Crystal, Symmetry, System, Method, Remark, Result, observed
M'-YTaO4, P2/c, -, SevenNet-l3i5+D3(BJ) (machine-learned potential), -, cell volume per atom 12.4 Å³ per atom, volume = 12.25 Å³/atom (diffraction)
AlBi2FeO6, #146, shear strain of +6.75% between the [1-100] and [0001] directions, GGA-PBEsol, -, maximum spin magnetic moment on a single atom 3.943 Bohr magnetons; E(ε) − E(0) 7.642 meV/atom; τ_shear 2.926 GPa, -
KO2Sc, #166, -, LDA, -, cell volume per atom 12.9 Å³ per atom, -
ordered In0.5Ga0.5P, #156, -, MACE-MPA-0 (machine-learned potential), -, cell volume per atom 23.8 Å³ per atom, -
Eu4PdZn12, #229, -, PBE+U, -, magnetic moment 1.74 μB/atom, -
AlCo, #166, [11-20] axis strained uniaxially by +1.5%, GGA-PBEsol, -, c-axis lattice parameter 11.50 Å; D_calc 5.949 g/cm³; average nearest-neighbour interatomic distance 2.458 Å; shortest Al nearest-neighbour distance 2.458 Å; maximum distance from Al to its first-shell neighbors 2.722 Å; mean ε_trans -0.555 %, unstrained AlCo (Pm-3m): density = 6.04 g/cm³ (given as specific gravity)
ordered Ga0.5Al0.5P, #156, [11-20] axis strained uniaxially by -0.75%, optB88-vdW, -, hole conductivity effective mass (directional harmonic mean) 0.306 mₑ, -
LaNaS6Ti2, #38, -, GGA-PBEsol, doubtful: the cell isn't fully relaxed, formation energy -1.48 eV/atom, -
N3NbTi2, #139, -, LDA, -, cell volume per atom 9.6 Å³ per atom, -
Ga4N6ScY, #8, (001)-plane biaxial strain: +2.4%, GLLB-SC, -, electron effective mass 0.37 mₑ, -
HfN3NbTi, #44, -, GGA-PBE, doubtful: it includes the strain energy of another functional's geometry, formation energy -1.45 eV/atom, -
H3MgSn, #63, -, LAK, -, calculated energy gap 0.00 eV, -
Au3Fe2Ni3, #47, -, GGA-PBE, -, magnetic moment 0.99 μB/atom, -
cubic BaO3Zr, #221, -, GW (G₀W₀@PBE), -, calculated smallest direct gap 4.881 eV, "smallest direct gap = 4.86 eV (cubic perovskite, UV-visible transmittance)"
LiS3V, #161, -, GGA-PBE, -, cell volume per atom 17.7 Å³ per atom, -
Hg2Mg4Se5Te, #156, -, SevenNet-l3i5 (machine-learned potential), -, G_VRH 14.24 GPa; aggregate Young's modulus Y (VRH) 38.28 GPa; C11 61.89 GPa; C12 34.64 GPa; C13 27.75 GPa; C33 64.24 GPa, -